1. AgAl (P2$_{1}$/m): HSE06 calculated band gap 0.0 eV
2. BaPb2 (P-3m1): r²SCAN shear modulus (Hill average) 16.98 GPa, Young's modulus (Hill average) 43.54 GPa, elastic constant C11 63.72 GPa, elastic constant C12 21.23 GPa, elastic constant C13 24.17 GPa, elastic constant C33 39.45 GPa
3. GaNiZn (P4$_{2}$/mmc): r²SCAN reflectance at 589 nm 39.56 %, refractive index at 589 nm 1.836, extinction coefficient at 589 nm 2.027, refractive index at 193 nm 1.100, extinction coefficient at 193 nm 2.117
4. AlGaMn$_{2}$ (P4/mmm): LDA (remark: doubtful: it includes the strain energy of another functional's geometry) energy of formation -0.2 eV per atom
5. Si2SnGe (P-4m2), 1 + 1 superlattice: MACE-MPA-0 (machine-learned potential) bulk modulus 70 GPa
6. As$_{2}$Ga$_{3}$InNP (Pm), SL with (m, n) = (2, 2): r²SCAN density 5.356 g/cm³, mean distance to the nearest neighbour 2.246 Å, lattice constant a 7.723 Å, lattice constant b 3.855 Å, lattice constant c 10.81 Å, β of the conventional cell 90.15 °
7. GeIr$_{2}$NbSiTi (P3m1), SL with (m, n) = (1, 1): WC (remark: doubtful: the cells may differ in a second way, such as a distortion that only some of them made, so their differences needn't come from the stated change) density of states within about 0.4 eV of the Fermi level 0.472 states/eV per atom
8. Co$_{6}$NiPt (P4/mmm), SL with (m, n) = (2, 2): PBEsol volume 11 Å³ per atom
9. Os$_{2}$Y (Fd$\bar{3}$m): PBEsol energy of formation -0.2 eV per atom [observed: Os2Y (P63/mmc): formation enthalpy -74.4 kJ/mol (powder, direct synthesis calorimetry at 1473 K)]
10. AlCu$_{2}$InS$_{2}$SeTe (P1), SL with (m, n) = (1, 1): r²SCAN mean electron mass 0.15 electron masses
11. SrH2S2, sheet, two layers, parallel, H over Sr: HSE12s ionization potential 6.0 eV
12. AsIrLaRuSi (P4mm), SL with (m, n) = (1, 1): PBEsol density of states within about 0.4 eV of the Fermi level 0.486 states/eV per atom
13. Ta3Ti3WIr5 (Cmm2), 1 + 1 superlattice: r²SCAN energy of formation -0.7 eV per atom
14. As$_{2}$In$_{2}$SSeZn$_{2}$ (Pm), SL with (m, n) = (1, 1): EV93 mean electron mass 0.09 electron masses
15. Mn$_{4}$TiZr (F$\bar{4}$3m): WC net moment 0.4 μB per atom
16. Al$_{2}$Co$_{2}$GeSi (P4/nmm), SL with (m, n) = (2, 2): SOGGA11 energy of formation -0.5 eV per atom
17. atokite (Pd$_{3}$Sn): LDA calculated band gap 0.0 eV
18. MoS$_{2}$SeTeTi (P3m1), SL with (m, n) = (1, 1): mBEEF (remark: doubtful: it includes the strain energy of another functional's geometry) energy of formation -0.8 eV per atom
19. Nb$_{3}$Ta$_{3}$Zn$_{2}$ (R$\bar{3}$), SL with (m, n) = (2, 2): WC (remark: doubtful: it includes the strain energy of another functional's geometry) energy of formation 0.0 eV per atom
20. SmScP2 (R-3m): PBEsol+SOC calculated band gap 0.0 eV
21. AsCr$_{4}$P (P4/nmm), SL with (m, n) = (2, 2): PET-OMat-S (machine-learned potential) (remark: not the ground state) energy of formation 0.1 eV per atom
22. Cu$_{2}$InLiPd$_{2}$ (P$\bar{4}$m2), SL with (m, n) = (2, 2): r²SCAN energy of formation -0.2 eV per atom
23. Fe$_{6}$MoW (Amm2), SL with (m, n) = (1, 1): r²SCAN (remark: doubtful) density 10.14 g/cm³, mean distance to the nearest neighbour 2.506 Å, lattice constant a 4.130 Å, lattice constant b 5.875 Å, lattice constant c 8.300 Å, mean distance from Mo to its 14 nearest neighbours 2.717 Å
24. TiCrAu10 (Pmma), 2 + 2 superlattice: r²SCAN volume 17 Å³ per atom
25. CuNi$_{2}$ (P$\bar{3}$m1): OFR2 (remark: doubtful: it includes the strain energy of another functional's geometry) energy of formation 0.0 eV per atom
26. Au$_{2}$Ir$_{3}$ (R$\bar{3}$m): r²SCAN density 20.83 g/cm³, mean distance to the nearest neighbour 2.731 Å, lattice constant a 2.786 Å, lattice constant c 34.54 Å, mean distance from Au to its 12 nearest neighbours 2.818 Å
27. Pb$_{2}$SSe (P$\bar{3}$m1), SL with (m, n) = (3, 3): GW (G₀W₀@PBEsol) calculated band gap 0.8 eV [observed: PbS0.5Se0.5 (alloy, Fm-3m): band gap 0.33 eV (300 K)]
28. Au$_{4}$PdSr (P$\bar{6}$m2): rSCAN (remark: doubtful: it includes the strain energy of another functional's geometry) energy of formation -0.5 eV per atom
29. CrTi$_{10}$V (P$\bar{6}$2m), SL with (m, n) = (1, 1): r²SCAN energy of formation 0.1 eV per atom
30. Ni$_{5}$Ti (Cmmm): BEEF-vdW density of states within about 0.4 eV of the Fermi level 1.097 states/eV per atom
31. GeSbTi$_{6}$ (Amm2), SL with (m, n) = (1, 1): PET-OMat-S (machine-learned potential) highest zone-centre vibration of the computed cell 285.2 cm⁻¹
32. Li4ReWS6 (R32), 2 + 2 superlattice: r²SCAN density 5.451 g/cm³, mean distance to the nearest neighbour 2.422 Å, lattice constant a 6.059 Å, lattice constant c 33.93 Å, mean distance from Re to its 6 nearest neighbours 2.423 Å, mean distance from W to its 6 nearest neighbours 2.430 Å